Computed values

Compound  Space group  System  experiment  Functional  Result
indium gold antimonide (InAuSb2)  P3m1, no. 156  -  -  SCAN  density of states within about 0.2 eV of the Fermi level 0.525 states/eV per atom; mean Fermi velocity 6.568 10⁵ m/s
Sn2Ge3C3  P3m1  -  -  r2SCAN meta-GGA  computed band gap 0.00 eV
demicheleite-(Cl) (bismuth thiochloride)  Pnma, no. 62  -  band gap = 1.9 eV (powder)  HSE06 hybrid DFT  computed smallest direct gap 2.667 eV
NiAsSe  P2_13, no. 198  at a pressure of 4 GPa  -  DFT (PBE)  density of states within about 0.4 eV of the Fermi level 0.478 states/eV per atom
InSbSe3  -  two-dimensional crystal  -  HSE06 hybrid DFT  computed smallest direct gap 1.734 eV
indium aluminum antimonide (InAl6Sb7)  R3m, no. 160  same cell size and shape as InGa6Sb7  -  DFT (PBE)  mean electron effective mass 0.06 m_e
Ga4Al2P5As  Pmm2, no. 25  -  -  r2SCAN meta-GGA  mean electron effective mass 0.38 m_e
MgZnSSe  P3m1, no. 156  -  -  rev-vdW-DF2  hole mass (harmonic mean over directions) 0.388 m_e